Calculated properties

formula	symmetry	system	experiment	functional	result
HfSnSi₂O₈	P2/m, monoclinic	-	-	HSE06	calculated Eg^dir 3.846 eV
Pb₅S₂Se₂Te	R3m, rhombohedral	-	-	HSE06	calculated Eg^dir 0.863 eV
Cu₂TeI₆	R3̄, rhombohedral	-	-	RS-DDH	calculated Eg^dir 2.123 eV
2H-WTe2	P63/mmc	-	-	GW (G0W0 from PBEsol)	calculated Eg^dir 1.275 eV
Al₂InScN₄	P4̄m2, tetragonal	under biaxial strain of +2.4% in the (001) plane	-	HSE06	calculated Eg^dir 3.251 eV; strain energy 8.144 meV per atom; mean in-plane normal stress in the tension-positive convention 4.231 GPa
cubic antiperovskite Ca₃GeO	-	pressure: 2 GPa	Ca3GeO (Imma) at ambient pressure: band gap 0.8 eV (powder, diffuse reflectance)	B3PW91	calculated Eg^dir 0.815 eV
Ga₂ScN₃	Imm2, orthorhombic	-	-	r2SCAN	calculated Eg^dir 3.057 eV
CsKS	R-3m	on the lattice of CsRbS	-	mBEEF	calculated Eg^dir 2.648 eV
Ag2HfCl6	R-3	-	-	DSH	calculated Eg^dir 6.109 eV
MgTe	F-43m	+2% uniaxial strain along [001], other dimensions held	unstrained MgTe (F-43m): band gap 3.5 eV (quoted in the Experimental column of Table 1)	HSE12	calculated Eg^dir 3.402 eV
Al₃GaP₃Sb	Cm, monoclinic	-3% strain along the [010] axis, no transverse cell relaxation	-	r2SCAN	calculated Eg^dir 0.496 eV
Ti₃TeO₅	P31m, trigonal	-	-	rVV10	calculated Eg^dir 1.367 eV
SnAgI₃	P1, triclinic	-	-	TASK	calculated Eg^dir 2.124 eV
frankdicksonite (BaF₂)	-	-	smallest direct gap 11.0 eV (far-UV reflectance)	AM05	calculated Eg^dir 7.177 eV
rhombohedral NbKO₃	-	-	-	LDA	calculated Eg^dir 3.187 eV
Cl	Cmce	at 4 GPa	-	r²SCAN+D3(BJ)	calculated Eg^dir 2.533 eV
K₂SeI₄	I4/mmm, tetragonal	-	-	HSE06	calculated Eg^dir 2.295 eV
ZnPbSSe	P6₃mc, hexagonal	pressure: 1 GPa	-	SCAN+rVV10	calculated Eg^dir 1.678 eV
In3AlP4	R3m	+2.25% shear strain between [11-20] and [0001]	In3AlP4 (alloy, P63mc): band gap 2.05 eV (nanostructure, 300 K, cathodoluminescence)	optB88-vdW	calculated Eg^dir 1.139 eV
GaInB₂N₄	I4̄2m, tetragonal	pressure: 4.5 GPa	-	LAK	calculated Eg^dir 2.777 eV
GaAlB2N4	Pm	-	-	HSE06	calculated Eg^dir 5.564 eV; hole eff. mass (directional harmonic avg.) 0.744 m_0
monoclinic As₂Te₃	-	under biaxial strain of +1% in the (001) plane	unstrained As2Te3 (monoclinic, C2/m): band gap 1.0 eV (0 K)	DD-r²SCANH	calculated Eg^dir 0.673 eV
Pb₃ZrSr₄O₁₂	P1̄, triclinic	under biaxial strain of -1.6% in the (010) plane	-	HSE06	calculated Eg^dir 2.422 eV
Pb₅Se₄Te	C2/m, monoclinic	+0.75% [001] uniaxial strain	-	HSE06	calculated Eg^dir 0.881 eV; strain energy 0.249 meV per atom; uniaxial stress σ (positive in tension) 0.354 GPa
In6N5As	P31m	-	-	r²SCAN0	calculated Eg^dir 1.214 eV
CdP2	Pna21	+1.2% biaxial strain in the (001) plane	unstrained CdP2 (P43212): band gap 2.02 eV (single crystal, 293 K)	HSE06	calculated Eg^dir 2.457 eV; strain energy 2.204 meV per atom; mean in-plane normal stress in the tension-positive convention 1.244 GPa
Ga₅InP₄As₂	P3m1, trigonal	-	-	HSE06	calculated Eg^dir 1.194 eV; hole eff. mass (directional harmonic avg.) 0.264 m_0; G_VRH 48.41 GPa; E_VRH 120.3 GPa; elastic stiffness c11 148.7 GPa; elastic stiffness c12 44.43 GPa
Al₂Ga₂NP₃	C2, monoclinic	-	-	vdW-DF3-opt2	calculated Eg^dir 0.964 eV
Cu2Al2SeS3	C2	-	-	r²SCAN+D4	calculated Eg^dir 2.011 eV
HfSSe	P3m1, trigonal	pressure: 4 GPa	-	GW (G0W0 from r²SCAN)	calculated Eg^dir 1.927 eV
β-Si₃N₄	-	+3.38% shear, axes [0001] and [112̄0]	unstrained Si3N4 (Fd-3m): band gap 5.05 eV	GFN1-xTB (tight binding)	calculated Eg^dir 5.187 eV
Y2S2Se	Immm	-	-	GW (G0W0 from PBEsol)	calculated Eg^dir 3.302 eV